DFT results

compound & space group & system & theory & remark & result & observed \\
\hline
simple cubic Sb & - & P = 0.5 GPa & r²SCAN & - & C$_{44}$ 13.31 GPa & - \\
NbMoN$_2$ & P$\bar{3}$m1 & - & SCAN & - & atomic volume 10.3 A^3/atom & - \\
NaAsNF & R3m & - & PBE+D3(BJ) & without LO-TO splitting & highest optical phonon frequency at Γ 560 cm^-1 & - \\
In$_2$GaN$_3$ & Imm2 & - & GGA-PBE & without LO-TO splitting & highest optical phonon frequency at Γ 589 cm^-1 & - \\
α-Na$_2$MgPb & - & - & MACE-MPA-0 (machine-learned potential) & - & formation energy from the elements -0.14 eV/atom & - \\
CuPt-ordered Ga2PAs & R3m & +0.75% biaxial strain in the (0001) plane & GLLB-SC & - & average electron effective mass 0.08 m_e & - \\
PtZnAl$_2$ & P$\bar{3}$m1 & - & PET-OMAD-S (machine-learned potential) & - & atomic volume 17.5 A^3/atom & - \\
Ge$_2$As$_2$Te$_5$ & P$\bar{3}$m1 & ε$_{biax}$ = +2.4% in the (0001) plane & LDA & - & computed VBM–CBM gap 0.00 eV & - \\
MnFe$_2$Co$_2$ & Imm2 & -3% axial strain in the [100] direction & GGA-PBEsol & doubtful & average DOS within approximately ±0.2 eV of the Fermi level 1.538 states/eV per atom; spin polarisation of the electronic states near the Fermi level 2.88 %; highest spin moment of any atom 1.335 μB; energy difference ΔE with respect to the unstrained lattice 9.055 meV per atom; applied uniaxial stress (σ > 0 for tension) -11.26 GPa & - \\
ReWS2Se2 & P3m1 & - & rev-vdW-DF2 & - & average DOS within approximately ±0.2 eV of the Fermi level 0.478 states/eV per atom & - \\
YAlB2N4 & P-6m2 & - & rev-vdW-DF2 & - & atomic volume 11.7 A^3/atom & - \\
SnGe3S4 & C2/m & on the lattice of SnGe3Se4 & HSE06 & - & computed smallest direct gap 0.396 eV & Ge0.75Sn0.25S (Pnma): smallest direct gap 1.43 eV (nanostructure, diffuse reflectance) \\
Ni$_4$Hg$_3$Si$_3$ & Pm & - & SevenNet-0 (machine-learned potential) & doubtful: it relaxed to a cell whose proportions differ from the given one's by over 8% & atomic volume 16.0 A^3/atom & - \\
SnGeSi$_4$O$_{12}$ & C2 & ε$_{biax}$ = -1% in the (001) plane & rigid-ion Morse (force field) & - & atomic volume 14.0 A^3/atom & - \\
YB$_6$ & Pm$\bar{3}$m & at the lattice parameters of LaB$_6$ & PW91 & - & average DOS within approximately ±0.2 eV of the Fermi level 0.126 states/eV per atom & - \\
Sn$_2$Si$_3$C$_4$Ge & Cm & - & GGA-PBEsol & doubtful: it relaxed to a cell whose proportions differ from the given one's by over 8% & average DOS within approximately ±0.2 eV of the Fermi level 0.116 states/eV per atom & - \\
NbSF$_2$ & P4/mmm & - & SevenNet-l3i5 (machine-learned potential) & - & isotropic shear modulus μ (Hill approximation) 39.01 GPa; VRH Young's modulus 103.1 GPa; C$_{11}$ 244.0 GPa; C$_{12}$ 2.28 GPa; C$_{13}$ 16.63 GPa; C$_{33}$ 319.1 GPa & - \\
ScGa2N3 & P3m1 & - & r²SCAN & doubtful: it includes the strain energy of another functional's geometry & formation energy from the elements -0.96 eV/atom & - \\
cubic KBH$_4$ & F$\bar{4}$3m & -2% axial strain in the [110] direction & GGA-PBE & - & D$_{calc}$ 1.198 g/cm³; mean NN distance 1.491 Å; minimum distance from B to its nearest neighbors 1.229 Å; longest B–X distance (X = first-shell neighbor) 1.230 Å; mean transverse strain ε$_{trans}$ 0.535 % & unstrained KBH4 (cubic, F-43m): density 1.178 g/cm³ \\
bcc Cr & - & P = 6 GPa & LDA & - & average DOS within approximately ±0.2 eV of the Fermi level 0.678 states/eV per atom; average electron speed at the Fermi level 5.701 10⁵ m/s; polarization-averaged intraband plasma energy 7.881 eV; direction-averaged resistivity scaling figure of merit (ρ$_{0λ}$) 5.239 10⁻¹⁶ Ω m² & - \\
CoPdNi2Si8 & Cm & +0.8% biaxial strain in the (001) plane & r²SCAN & - & average DOS within approximately ±0.4 eV of the Fermi level 0.188 states/eV per atom; energy difference ΔE with respect to the unstrained lattice 0.956 meV per atom; average in-plane stress (tensile positive) 1.587 GPa & - \\
Ni$_4$AgCuIn$_2$ & Pm & - & GGA-PBEsol & - & atomic volume 13.5 A^3/atom & - \\
argutite (GeO$_2$) & - & - & r²SCAN & - & computed VBM–CBM gap 2.51 eV & band gap 4.68 eV (rutile) \\
Ba$_2$BiTaO$_6$ & Amm2 & - & MACE-MPA-0 (machine-learned potential) & without LO-TO splitting & highest optical phonon frequency at Γ 748 cm^-1 & - \\
Al$_4$Te$_2$SeS & P3 & - & PBE+D3(BJ) & - & atomic volume 26.5 A^3/atom & - \\
WTi$_2$ & I4/mmm & ε$_{biax}$ = +1.5% in the (001) plane & GGA-PBEsol & - & average DOS within approximately ±0.2 eV of the Fermi level 1.760 states/eV per atom; average electron speed at the Fermi level 2.569 10⁵ m/s; energy difference ΔE with respect to the unstrained lattice 4.141 meV per atom; average in-plane stress (tensile positive) 2.793 GPa & - \\
Mo2S3Se & C2/m & -0.8% biaxial strain in the (100) plane & GFN1-xTB (tight binding) & - & average electron effective mass 1.11 m_e & - \\
MnBi$_2$F$_{12}$ & I$\bar{4}$2d & - & PBE+U & - & net spin moment 0.33 μB per atom & - \\
HfV3O8 & Pmmm & - & GGA-PBEsol & - & average DOS within approximately ±0.4 eV of the Fermi level 0.550 states/eV per atom; spin polarisation of the electronic states near the Fermi level 94.40 %; highest spin moment of any atom 1.074 μB & - \\
ZrCo$_6$Ge$_3$Si$_3$ & P$\bar{6}$m2 & -0.8% axial strain in the [1$\bar{1}$00] direction & AM05 & - & average DOS within approximately ±0.4 eV of the Fermi level 0.697 states/eV per atom & - \\
TaNb2W4Al & P4/mmm & +2.4% biaxial strain in the (110) plane & GGA-PBE & - & atomic volume 17.1 A^3/atom & - \\
W5Mo2C7 & Cm & +3.6% uniaxial strain along [001] & r²SCAN & - & longest C–X distance (X = first-shell neighbor) 2.288 Å; mean transverse strain ε$_{trans}$ -0.722 % & - \\